Computed values

With DFT-r2SCAN, we obtain for CoNi₂Mn [R3̄m] a density of 8.382 g cm⁻³, an average nearest-neighbor distance of 2.491 Å, a lattice parameter a of 2.561 Å, a c of 24.20 Å and a Mn-site bond length averaged over the 12 nearest neighbours of 2.540 Å.

With DFT-PBEsol, we obtain for KBr3 [R-3m] a V/N of 46.2 A^3/atom.

Calculations on K2Zn2STe2 [C2/m] with DFT-PBEsol yield an isotropic aggregate V_S of 1.666 km/s and a Θ_D (elastic) of 180.1 K.

Calculations on Pt10SiGe [P-1] with DFT-r2SCAN yield a frequency of the lowest Γ-point optical mode (negative values denote imaginary frequencies) of 15.94 cm^-1.

Calculations on HfTiZnIn [P4mm] (-1.2% biaxial strain in the (001) plane) with DFT-r2SCAN yield a frequency of the lowest Γ-point optical mode (negative values denote imaginary frequencies) of 92.77 cm^-1.

With DFT-r2SCAN, we obtain for Be₂CdSe₃ [Cc] a m_e* of 0.22 m_e.

With DFT-HSE06, we obtain for SrYScTe₄ [P2/m] (+1.6% biaxial strain in the (001) plane) a V/N of 36.6 A^3/atom.

With r2SCAN+D4, we obtain for CdBeSSe [Pmn2₁] (+2.4% biaxial strain in the (001) plane, other dimensions held) a calculated band gap E_g of 2.35 eV.

With DFT-PBEsol, we obtain for SrCaLa₄In₂N₂ [I4/mmm] (+1.2% uniaxial strain along [110]) a total energy per atom referenced to zero strain of 1.230 meV/atom and a σ_uniaxial (tensile > 0) of 1.295 GPa.

Calculations on Sc₂Te [P6₃/mmc] with DFT-PBEsol yield a product of resistivity and electron mean free path in the ab plane of 13.79 10⁻¹⁶ Ω m², a ρ × λ parallel to the c axis of 13.65 10⁻¹⁶ Ω m², a polycrystalline Poisson's ratio ν (Hill average) of 0.273, a longitudinal sound velocity v_l (polycrystalline) of 4.648 km/s, an isotropic aggregate V_S of 2.598 km/s and a Θ_D (elastic) of 294.1 K.

Calculations on PdPt2Pb2 [R-3m] with TPSS yield a density of states within about 0.2 eV of the Fermi energy of 0.571 states/eV per atom.

Calculations on GaAl₂P₃ [P3m1] (-2.4% biaxial strain in the (0001) plane) with WC yield a calculated band gap E_g of 1.24 eV.

With DFT-PBEsol, we obtain for FeCr2SnO6 [R3] (remark: without LO-TO splitting) a highest-frequency Γ mode without LO–TO splitting of 578 cm^-1.

With AM05, we obtain for AgBeAs [P6₃/mmc] a calculated band gap E_g of 0.00 eV.

Calculations on 3R-tungsten(IV) sulfide [R3m] (+3.6% shear strain between [11-20] and [1-100]) with DFT (LDA) yield a frequency of the lowest Γ-point optical mode (negative values denote imaginary frequencies) of 297.3 cm^-1.

With vdW-DF3-opt2, we obtain for ordered Ta₀.₂₅Nb₀.₇₅S₂ [C2/m] a V/N of 18.9 A^3/atom.

Calculations on TiNbWAl [P4mm] with DFT (LDA) yield a V/N of 15.7 A^3/atom.

Calculations on YHf₂N₃ [P3̄m1] (-1% uniaxial strain along [0001]) with WC yield a density of states within about 0.2 eV of the Fermi energy of 0.251 states/eV per atom.

With optB88-vdW, we obtain for monoclinic Cu2GeS3 [Cc] a calculated direct band gap of 0.209 eV. In the lab, Cu2GeS3 (Cc) shows a band gap of 1.65 eV (powder, 295 K, quantum-efficiency edge).

Calculations on Ba₂ZrSnO₆ [Fm3̄m] (at 6 GPa) with PET-MAD-S 1.6+D3(BJ) (machine-learned potential) yield a lattice thermal conductivity at 300 K, averaged over x, y and z of 11.90 W m⁻¹ K⁻¹ and an average lattice thermal conductivity of the isotopically pure crystal at 300 K of 12.09 W m⁻¹ K⁻¹.

Calculations on Bi₂Sn₃P₆ [R3m] (on the lattice of Bi2Sn3As6) with DFT-r2SCAN yield a calculated band gap E_g of 0.00 eV.

With DFT-HSE06, we obtain for HfPdAgSi2 [I-4m2] (remark: without LO-TO splitting) a highest-frequency Γ mode without LO–TO splitting of 552 cm^-1.

Calculations on La2ZrTiGe2 [Immm] with DFT-r2SCAN yield a frequency of the lowest Γ-point optical mode (negative values denote imaginary frequencies) of 65.89 cm^-1.

Calculations on Pb2Ti3O8 [C2/m] (+0.5% biaxial strain in the (010) plane) with SevenNet-l3i5 (machine-learned potential) yield a V/N of 14.3 A^3/atom.